{"compound": "In2Sc3Y2N7", "space_group": "R3m", "method": "DSH", "calculated largest spacing between adjacent energy levels near the Fermi level [eV]": 1.929, "calculated gap between the highest occupied and lowest unoccupied levels [eV]": 1.929}
{"compound": "AlAgS2", "space_group": "P3m1", "method": "rSCAN", "calculated largest spacing between adjacent energy levels near the Fermi level [eV]": 2.279, "calculated gap between the highest occupied and lowest unoccupied levels [eV]": 2.279, "lab value": "AlAgS2 (chalcopyrite, I-42d): band gap 3.13 eV"}
{"compound": "BeLa3AlS7", "space_group": "P63", "system": "Ge substituting for Al, 1 in 4", "method": "HISS", "calculated largest spacing between adjacent energy levels near the Fermi level [eV]": 1.719, "calculated gap between the highest occupied and lowest unoccupied levels [eV]": 0.876, "total spin magnetic moment of the cell [Bohr magnetons]": 1, "maximum spin magnetic moment on a single atom [Bohr magnetons]": 0.241}
{"compound": "InScS3", "system": "two-dimensional structure", "method": "DFT-HSE06", "calculated largest spacing between adjacent energy levels near the Fermi level [eV]": 3.017, "calculated gap between the highest occupied and lowest unoccupied levels [eV]": 3.017}
{"compound": "SnGe5S3Te3", "space_group": "P1", "method": "GW (G0W0 from r²SCAN)", "remark": "doubtful: the step to a band edge, which was taken from another method's bands, may not hold here", "calculated largest spacing between adjacent energy levels near the Fermi level [eV]": 0.302, "calculated gap between the highest occupied and lowest unoccupied levels [eV]": 0.302}
{"compound": "Ruddlesden-Popper TiSr2O4", "space_group": "I4/mmm", "method": "DFT (LDA)", "calculated largest spacing between adjacent energy levels near the Fermi level [eV]": 1.955, "calculated gap between the highest occupied and lowest unoccupied levels [eV]": 1.955, "lab value": "optical gap 3.46 eV (from a Tauc plot for an indirect gap, at an unstated temperature, by diffuse reflectance, on a powder)"}
{"compound": "In8Te2Se3S3", "system": "neutral In-on-Se antisite (site 2 of 3) in a sheet, 32-atom cell", "method": "DFT-HSE06", "remark": "doubtful: the run may have ended in a false, metastable or unconverged electronic or spin state", "calculated largest spacing between adjacent energy levels near the Fermi level [eV]": 0.520, "total spin magnetic moment of the cell [Bohr magnetons]": 0.000, "maximum spin magnetic moment on a single atom [Bohr magnetons]": 0.000}
{"compound": "MnCl2Br2", "space_group": "P-1", "method": "DFT (LDA)", "calculated largest spacing between adjacent energy levels near the Fermi level [eV]": 0.252, "calculated gap between the highest occupied and lowest unoccupied levels [eV]": 0.252}
{"compound": "Li2CO3", "space_group": "P63/mcm", "method": "DFT-HSE06", "calculated largest spacing between adjacent energy levels near the Fermi level [eV]": 5.870, "calculated gap between the highest occupied and lowest unoccupied levels [eV]": 5.870, "lab value": "Li2CO3 (C2/c): optical gap 7.5 eV (roughly, between 7.1 and 7.6 eV by the onset's assumed shape, at 295 K, by reflection electron energy loss spectroscopy)"}
{"compound": "ordered Ge0.3125Si0.6875", "space_group": "Cm", "method": "DFT-HSE06", "calculated largest spacing between adjacent energy levels near the Fermi level [eV]": 1.116, "calculated gap between the highest occupied and lowest unoccupied levels [eV]": 1.116}
{"compound": "Fe2CaBa3O9", "space_group": "P-3m1", "system": "Al dopant on a Fe site, 1 in 4", "method": "SCAN+rVV10", "remark": "doubtful: the moment doesn't fit the electron count, so bands are partly filled on this k-mesh", "calculated largest spacing between adjacent energy levels near the Fermi level [eV]": 0.493, "calculated gap between the highest occupied and lowest unoccupied levels [eV]": 0.000}
{"compound": "PbPo", "space_group": "Fm-3m", "system": "neutral O interstitial, 32-atom cell", "method": "ωB97X", "calculated largest spacing between adjacent energy levels near the Fermi level [eV]": 2.471, "calculated gap between the highest occupied and lowest unoccupied levels [eV]": 0.000}
{"compound": "calcite-type AlBO3", "system": "Ni dopant on an Al site, 1 in 8", "method": "mBJ", "calculated largest spacing between adjacent energy levels near the Fermi level [eV]": 4.105, "calculated gap between the highest occupied and lowest unoccupied levels [eV]": 0.000}
{"compound": "In7Te10", "space_group": "R32", "system": "Pb dopant on an In site (site 1 of 3), 1 in 14", "method": "DFT-HSE06", "remark": "doubtful", "calculated largest spacing between adjacent energy levels near the Fermi level [eV]": 0.585}
{"compound": "Ga2AgLiS4", "space_group": "I-4", "system": "Au dopant on an Ag site, 1 in 4", "method": "vdW-DF-C09", "calculated largest spacing between adjacent energy levels near the Fermi level [eV]": 1.786, "calculated gap between the highest occupied and lowest unoccupied levels [eV]": 1.786}
{"compound": "NiMg2O4", "space_group": "Imma", "method": "r²SCAN+rVV10", "calculated largest spacing between adjacent energy levels near the Fermi level [eV]": 0.572, "calculated gap between the highest occupied and lowest unoccupied levels [eV]": 0.572}
{"compound": "ordered Ga0.25Al0.75As0.5Sb0.5", "space_group": "P-4m2", "system": "Si dopant on a Ga site, 1 in 4", "method": "DFT-HSE06", "calculated largest spacing between adjacent energy levels near the Fermi level [eV]": 1.268, "calculated gap between the highest occupied and lowest unoccupied levels [eV]": 0.000}
{"compound": "ZrSnS3Se", "space_group": "Imm2", "method": "B1WC", "calculated largest spacing between adjacent energy levels near the Fermi level [eV]": 0.742, "calculated gap between the highest occupied and lowest unoccupied levels [eV]": 0.742}
{"compound": "Hg2CdSeTe2", "space_group": "I-4m2", "system": "neutral Hg antisite on the Te site, 30-atom cell", "method": "DFT-HSE06", "calculated largest spacing between adjacent energy levels near the Fermi level [eV]": 0.715, "calculated gap between the highest occupied and lowest unoccupied levels [eV]": 0.715}
{"compound": "MgSO4", "space_group": "Pmn21", "system": "Ag dopant on a Mg site, 1 in 4", "method": "r²SCAN+D3(BJ)", "calculated largest spacing between adjacent energy levels near the Fermi level [eV]": 4.837, "calculated gap between the highest occupied and lowest unoccupied levels [eV]": 0.471}
{"compound": "RbNaCuP", "space_group": "P21/m", "system": "neutral Rb-on-Na antisite, 32-atom cell", "method": "DFT-PBEsol", "calculated largest spacing between adjacent energy levels near the Fermi level [eV]": 0.805, "calculated gap between the highest occupied and lowest unoccupied levels [eV]": 0.805}
{"compound": "ZrCdTlF7", "space_group": "Cmcm", "system": "Cu dopant on a Cd site, 1 in 4", "method": "DFT-HSE06", "calculated largest spacing between adjacent energy levels near the Fermi level [eV]": 3.917, "calculated gap between the highest occupied and lowest unoccupied levels [eV]": 3.917, "total spin magnetic moment of the cell [Bohr magnetons]": 1, "maximum spin magnetic moment on a single atom [Bohr magnetons]": 0.871}
{"compound": "ordered Cd0.75Hg0.25Se0.5Te0.5", "space_group": "Pm", "method": "DFT-HSE06", "calculated largest spacing between adjacent energy levels near the Fermi level [eV]": 0.534, "calculated gap between the highest occupied and lowest unoccupied levels [eV]": 0.534}
{"compound": "YNaSSe", "space_group": "R3m", "method": "DFT-HSE06", "calculated largest spacing between adjacent energy levels near the Fermi level [eV]": 2.873, "calculated gap between the highest occupied and lowest unoccupied levels [eV]": 2.873}
{"compound": "TlRuF6", "space_group": "R-3", "system": "Pd dopant on a Ru site, 1 in 4", "method": "DFT-PBEsol", "calculated largest spacing between adjacent energy levels near the Fermi level [eV]": 0.542, "calculated gap between the highest occupied and lowest unoccupied levels [eV]": 0.000}
{"compound": "elpasolite CrNaRb2F6", "system": "Sr dopant on a Rb site, 1 in 6", "method": "r²SCAN0", "calculated largest spacing between adjacent energy levels near the Fermi level [eV]": 3.892, "calculated gap between the highest occupied and lowest unoccupied levels [eV]": 0.000, "total spin magnetic moment of the cell [Bohr magnetons]": 10, "maximum spin magnetic moment on a single atom [Bohr magnetons]": 3.009}
{"compound": "CuAg2AsS4", "space_group": "I-4", "system": "Hg dopant on an Ag site (site 1 of 2), 1 in 8", "method": "DFT-r2SCAN", "calculated largest spacing between adjacent energy levels near the Fermi level [eV]": 0.278, "calculated gap between the highest occupied and lowest unoccupied levels [eV]": 0.000}
{"compound": "MgZn14Si13O42", "space_group": "R3", "method": "CAM-B3LYP", "calculated largest spacing between adjacent energy levels near the Fermi level [eV]": 6.099, "maximum spin magnetic moment on a single atom [Bohr magnetons]": 0.273}
{"compound": "Rb2TiCl4Br2", "space_group": "I4/mmm", "system": "S substituting for Cl, 1 in 16", "method": "DFT-HSE06", "calculated largest spacing between adjacent energy levels near the Fermi level [eV]": 2.062, "calculated gap between the highest occupied and lowest unoccupied levels [eV]": 2.062, "total spin magnetic moment of the cell [Bohr magnetons]": 1, "maximum spin magnetic moment on a single atom [Bohr magnetons]": 0.567}
{"compound": "Ba3SiO5", "space_group": "I4/mcm", "system": "Re dopant on a Si site, 1 in 4", "method": "B3PW91", "calculated largest spacing between adjacent energy levels near the Fermi level [eV]": 2.185, "calculated gap between the highest occupied and lowest unoccupied levels [eV]": 2.185, "total spin magnetic moment of the cell [Bohr magnetons]": 1, "maximum spin magnetic moment on a single atom [Bohr magnetons]": 0.708}
{"compound": "ordered Mg0.5Cd0.5Se0.75Te0.25", "space_group": "R3m", "system": "As dopant on a Te site, 1 in 4", "method": "DFT-HSE06", "remark": "doubtful: a missing or small moment may come from starting with too little spin, or none", "calculated largest spacing between adjacent energy levels near the Fermi level [eV]": 1.157, "total spin magnetic moment of the cell [Bohr magnetons]": 0.000, "maximum spin magnetic moment on a single atom [Bohr magnetons]": 0.000}
{"compound": "LaSbO4", "space_group": "C2/c", "system": "Sr substituting for La, 1 in 8", "method": "DD-PBE0", "calculated largest spacing between adjacent energy levels near the Fermi level [eV]": 3.720, "calculated gap between the highest occupied and lowest unoccupied levels [eV]": 0.671, "total spin magnetic moment of the cell [Bohr magnetons]": 1, "maximum spin magnetic moment on a single atom [Bohr magnetons]": 0.308}